Task: estimate the PET-OMAD-S (machine-learned potential) result for rhombohedral AsCVW (space group #160).
Answer: C44 53.55 GPa, Poisson's ratio from the Hill-averaged bulk and shear moduli 0.350, aggregate compressional wave velocity VP 5.315 km s⁻¹, vt (polycrystal) 2.556 km s⁻¹ and elastic Debye temperature θD 368.3 K

When BiLi (P4/mmm) is measured, the Debye temperature is 133 K (calorimetric, T^3 term of low-temperature heat capacity in 1 kOe).
Task: estimate the PET-MAD-S 1.6 (machine-learned potential) result for α-BiLi.
Answer: C44 7.35 GPa, Poisson's ratio from the Hill-averaged bulk and shear moduli 0.355, aggregate compressional wave velocity VP 2.626 km s⁻¹, vt (polycrystal) 1.244 km s⁻¹ and elastic Debye temperature θD 144.8 K